Computed values

InAl3B2N6 (space group P3m1, #156), at 10 gigapascals by SCAN -> computed electronic band gap 1.3 eV
CoGaGe (space group P4/nmm, #129) by vdW-DF2 -> DOS within ~0.2 eV of E_F 0.405 states/eV per atom, spin polarization near the Fermi level 25.21 %, maximum atom-resolved spin moment 0.503 μ_B, magnetocrystalline anisotropy energy (positive for an easy axis) 0.015 meV/atom, K_u 0.173 MJ/m³, μ_orb of the most magnetic element 0.028 μ_B
Mn6S3SeTe2 (space group Cm), on the lattice of Zn6S3SeTe2 by DFT (LDA) (remark: doubtful: the cells may differ in a second way, such as a distortion that only some of them made, so their differences needn't come from the stated change) -> DOS within ~0.4 eV of E_F 0.896 states/eV per atom, spin polarization near the Fermi level -28.50 %, maximum atom-resolved spin moment 4.243 μ_B
SiBr3At (space group Pmn21, #31) by mTASK (remark: doubtful) -> electron effective mass 5.82 m₀
Rh4CuAl5 (space group P4/mmm) by MACE-MPA-0 (machine-learned potential) -> average volume per atom 13 Å³/atom
PdPtCu2O4 (space group P2/m) by DFT (PBEsol) -> reflectance at 589 nm 64.81 %, index of refraction at 589 nm 1.222, extinction coefficient at 589 nm 2.991, index of refraction at 193 nm 1.008, extinction coefficient at 193 nm 1.211
nickel digermanide (NiGe2) (space group Cmce, #64), +2.25% [100]/[010] shear strain by vdW-DF-cx -> DOS within ~0.4 eV of E_F 0.369 states/eV per atom
CaTiIrAl (space group P4/nmm, #129) by WC (remark: doubtful: the average over energy may be far from the value at the Fermi level itself, and can even change the other way) -> DOS within ~0.2 eV of E_F 0.312 states/eV per atom
CoIr3Ge2 (space group P-6m2, #187), at 2 gigapascals by DFT (PBEsol) -> average volume per atom 13 Å³/atom
Pu4SeS3 (space group Pm-3m, #221), +1.6% biaxial strain parallel to (001) by DFT (PBEsol) -> DOS within ~0.2 eV of E_F 3.280 states/eV per atom, spin polarization near the Fermi level 90.19 %, maximum atom-resolved spin moment 4.936 μ_B, mean in-plane normal stress in the tension-positive convention 3.366 GPa
Ca2MgCo2 (space group Immm, #71), keeping the Ca2MgRh2 lattice by BEEF-vdW -> net magnetic moment μ 0.3 Bohr magnetons per atom
CsKCdPb (space group Ama2, #40) by PET-OMat-S (machine-learned potential) -> B_0 9 GPa
GaSc2N3 (space group Amm2, #38) by DFT (r2SCAN) -> electron effective mass 0.31 m₀
HfSiC2 (space group R3m, #160), +2.25% uniaxial deformation along [0001] by DFT (PBEsol) -> average volume per atom 13 Å³/atom
Ti3NbRu2 (space group P4/mmm, #123), keeping the Ti3NbCo2 lattice by DFT (r2SCAN) -> B_0 244 GPa
BaSrScBiO6 (space group R3, #146) by AK13 (remark: doubtful) -> hole eff. mass (directional harmonic avg.) 3.200 m₀
IrCo2Cu2Al (space group Imm2, #44), at 12 gigapascals by DFT (PBEsol) -> average volume per atom 12 Å³/atom
Fe9Ge (space group C2/m), no spin by DFT (PBEsol) (remark: doubtful: the cells may differ in a second way, such as a distortion that only some of them made, so their differences needn't come from the stated change) -> density 9.118 g/cm^3, average nearest-neighbour interatomic distance 2.268 Å [experiment: Fe0.9Ge0.1 (α solid solution, Im-3m): density = 7.97 g/cm³ (heat treated at 1000 C)]
HfSnPt2Se8 (space group C2/m, #12) by r2SCAN+rVV10 -> DOS within ~0.4 eV of E_F 0.178 states/eV per atom
La3TiAl2O9 (space group P-3m1, #164), at 6 gigapascals by PBEsol+DMFT -> largest paramagnetic-state d-shell local moment at long times 0.893 μ_B, largest equal-time local magnetic moment of any d shell 1.363 μ_B
Cu4P2BrCl (space group I-4) by MACE-MPA-0 (machine-learned potential) -> average volume per atom 20 Å³/atom
NbMo2Se4Te2 (space group P3m1, #156) by rev-vdW-DF2 -> ΔH_f -0.5 eV per atom
Ca2Au5Al2 (space group P4/mmm, #123) by DFT (r2SCAN) -> cell parameter a 4.605 Å, lattice constant c 8.628 Å, density 10.16 g/cm^3, average nearest-neighbour interatomic distance 2.717 Å, distance from gold to the closest atom in its first coordination shell 2.524 Å, distance from Au to its farthest first-shell neighbor 3.256 Å
CaPd4O8 (space group R-3m), +3% biaxial strain in the (0001) plane by DFT (PBEsol) -> average volume per atom 14 Å³/atom
Sc3InGaN5 (space group Imm2, #44), -1.5% biaxial strain parallel to (001) by hybrid DFT (HSE06) -> computed electronic band gap 2.0 eV
Sc2Zr3Co2 (space group C2/m), at 1.5 GPa by DFT (PBEsol) -> DOS within ~0.2 eV of E_F 1.108 states/eV per atom
Zr2CrN (space group P63/mmc) by PET-OMat-S (machine-learned potential) (remark: not the ground state) -> average volume per atom 16 Å³/atom
NaCu2InTiSe4 (space group P-42m, #111) by DFT (PBEsol) -> electron effective mass 0.59 m₀
C2F3N (space group Cmc21, #36), at 3 gigapascals by r2SCAN+D4 -> computed E_g^dir 7.418 eV
Mn3Co2Ni7 (space group Pmmm) by DFT (r2SCAN) -> net magnetic moment μ 1.5 Bohr magnetons per atom
In3Al2P5 (space group R3m, #160), -1% biaxial strain parallel to (11-20) by GW (G0W0 from PBEsol) -> computed E_g^dir 1.859 eV [experiment: In3Al2P5 (alloy, P63mc): band gap = 2.23 eV (nanostructure, 300 K, photoluminescence)]
bismuthinite (bismuth sulphide) (space group Pnma, #62), -1.5% biaxial strain parallel to (100) by r2SCAN+D3(BJ) -> distance from S to its farthest first-shell neighbor 2.984 Å, strain along the (100) plane normal 1.473 %